* Mo2O5 (Cccm): r2SCAN+U atomic volume 20 A^3/atom
* triclinic BaRh2SiS6 (#2): r2SCAN meta-GGA atomic volume 22 A^3/atom
* rhombohedral LaThC (#166): r2SCAN+rVV10 atomic volume 26 A^3/atom
* rhombohedral Be3Al2C3 (#166): r2SCAN+rVV10 atomic volume 9 A^3/atom
* Fe2Rh3Si (C2/m): r2SCAN meta-GGA atomic volume 13 A^3/atom
* Cu3FeGaRh3O9 (P3m1): HSE06 hybrid DFT atomic volume 11 A^3/atom
* Ba2Fe2O5 (Cmcm): r2SCAN meta-GGA atomic volume 19 A^3/atom
* monoclinic Sc2GaO4 (#14): r2SCAN meta-GGA atomic volume 13 A^3/atom
* orthorhombic Ti2Fe3Al (#63): r2SCAN meta-GGA atomic volume 14 A^3/atom
* Li6O2(O2) (C2/m): r2SCAN meta-GGA atomic volume 8 A^3/atom
* MnV3O6 (P1): r2SCAN+U atomic volume 10 A^3/atom
* orthorhombic ZrMnSi (#62): r2SCAN meta-GGA atomic volume 16 A^3/atom
* hexagonal MoP: r2SCAN+rVV10 atomic volume 14 A^3/atom [expt.: volume 14.35 Å³/atom (diffraction)]
* MnFeB (C2/c): r2SCAN meta-GGA atomic volume 9 A^3/atom
* orthorhombic Nb3WC4 (#59): DFT (PBEsol) atomic volume 11 A^3/atom
* La2CuSiN4 (P-1), no spin: r2SCAN meta-GGA atomic volume 15 A^3/atom
* tetragonal Y4CN2 (#91): r2SCAN+rVV10 atomic volume 18 A^3/atom
* tetragonal Ni2ZrO4 (#123): r2SCAN+U atomic volume 11 A^3/atom
* hexagonal Ba6ScTaTc4O18 (#186): r2SCAN meta-GGA atomic volume 14 A^3/atom
* Cs2TiS3 (Cmcm): rev-vdW-DF2 atomic volume 31 A^3/atom
* cubic Ru2CuSn (#225): r2SCAN meta-GGA atomic volume 15 A^3/atom
* cubic BeCr2O4 (#227): r2SCAN meta-GGA atomic volume 9 A^3/atom
* cubic HfZn3 (#225): r2SCAN meta-GGA atomic volume 16 A^3/atom
* RuWO4 (P21): r2SCAN meta-GGA atomic volume 11 A^3/atom
* monoclinic GaSi3N5 (#12): r2SCAN meta-GGA atomic volume 11 A^3/atom
* tetragonal Cu2Hg2SnSe5 (#123): r2SCAN+rVV10 atomic volume 23 A^3/atom
* monoclinic Rb3AsTeSeS2 (#14): HSE06 hybrid DFT atomic volume 38 A^3/atom
* orthorhombic Sr4ZnO5 (#62): r2SCAN meta-GGA atomic volume 16 A^3/atom
* triclinic ScIrS3 (#2): r2SCAN+rVV10 atomic volume 18 A^3/atom
* Na3HgBiO (Cmcm): r2SCAN meta-GGA atomic volume 22 A^3/atom
* Sn2VO5 (P21/c): r2SCAN+U+rVV10 atomic volume 12 A^3/atom
* tetragonal ZrV2S5 (#123): r2SCAN+rVV10 atomic volume 17 A^3/atom